Within WC, BNi4 (space group R-3m, rhombohedral) is found to have a net spin moment of 0.1 μ_B/atom. Within LDA, CrNi6Sn (space group P4/mmm, tetragonal) (uniaxially strained by +2% along [001]) is found to have a near-Fermi-level density of states (DOS, window half-width ≈ 0.2 eV) of 0.924 states/eV per atom, a spin polarization ratio near the Fermi energy of 61.06 % and a maximum atom-resolved spin moment of 1.459 μ_B. Within vdW-DF3-opt1, copper selenophosphate (space group I-42m, tetragonal) is found to have a cell volume per atom of 20 A^3/atom. Measurements on Cu3PSe4 (Pmn21) find a volume of 20.45 Å³/atom (diffraction). Within HSE06, Ag2GeS2Te (space group Imm2) is found to have a cell volume per atom of 25 A^3/atom. N2PbTi4Zn (space group P-6m2, hexagonal) (biaxial ε∥ = +1.6%, (0001) plane) was studied in LDA, where its theoretical electronic band gap equals 0.0 eV. CrRu4 (space group I4/m) was studied in SevenNet-l3i5 (machine-learned potential), where its heat of formation equals 0.1 eV atom⁻¹. Within r²SCAN, ordered Sn0.5Si0.5O2 (space group Pmma, orthorhombic) is found to have an E − E(F-43m ordering) of 33.22 meV per atom. Within r2SCAN+rVV10, Ir3Au5 (space group P4/mmm) is found to have a near-Fermi-level density of states (DOS, window half-width ≈ 0.2 eV) of 1.225 states/eV per atom.